- GeSiO4 (I-4): phonons at Γ and the response to a field (r2SCAN) zero-frequency dielectric constant ε(0) given to AMSET 4.3, effective polar phonon frequency in energy units 75 meV
- Cu₂GaBS₄ (I4̄): r2SCANh average volume per atom 16 Å3/atom
- MgZnO₂ (P3m1): HSE06 theoretical minimum vertical gap between the valence and conduction bands 3.54 eV; vs expt.: MgZnO2 (alloy, P63mc): band gap = 4.5 eV (film)
- Ho₂MgGe₂ (P4/mbm): r2SCAN plasma energy ħω_p (r2SCAN) 2.76 eV, τ_Drude(300 K) 18.7 fs, phonon-limited (1/ρ)(dρ/dT) at T = 300 K 0.360 % per K, ρ_max/ρ_min over crystal directions 1.74, phonon-limited resistivity along the most conductive direction at 300 K 24.67 micro-ohm cm
- Sr₂PdGa (R3m): r2SCAN+rVV10 average volume per atom 33 Å3/atom
- Mg2In2S5 (P-3m1): r2SCAN+rVV10 largest eigenvalue of κ_lat (r2SCAN, phonon BTE, T = 300 K) 7.93 W/m-K
- Er₂CuCd (P4/mmm): r2SCAN bulk modulus 71 GPa
- Cd₂SnO₄ (cadmium stannate) (Pbam): HSE06 lattice thermal conductivity along the a axis at 300 K from the Boltzmann transport equation with HSE06 5.14 W/m-K, HSE06-BTE κ_l ∥ b at 300 K 4.18 W/m-K, κ_L,c (300 K, BTE, HSE06) 8.07 W/m-K, phonon mean free path at which the normalized cumulative κ_L reaches 0.5 (BTE with HSE06, T = 300 K) 22.5 nm, average isotopically pure lattice thermal conductivity at 300 K (BTE, HSE06) 5.85 W/m-K, fraction of the scattering of heat-carrying phonons arising from four-phonon (4ph) processes in an HSE06 Boltzmann transport calculation at 300 K 7.1 %
- ZrSe₂ (zirconium diselenide) (P3̄m1): HSE06+D3 theoretical minimum vertical gap between the valence and conduction bands 1.56 eV, D_calc 5.81 g cm⁻³, E_hull (compound itself excluded from the hull) -86 meV per atom; vs expt.: smallest direct gap = 1.61 eV, density = 5.48 g/cm³ (hexagonal)
- Zr₂CuSi₄(151) surface (Cmcm): r2SCAN specific surface energy 1.8 J m-2
- Ho2Tm2Co3 (R-3m): Meep, on r2SCAN dense-line contrast of the mask 93.1 %, reticle-induced offset in best focus between two pitches 9.8 nm
- Ba₂V₂O₇ (barium pyrovanadate) (P1̄): r2SCANh, of the electrons alone, at long wavelengths double refraction 0.050, real part of the refractive index 1.818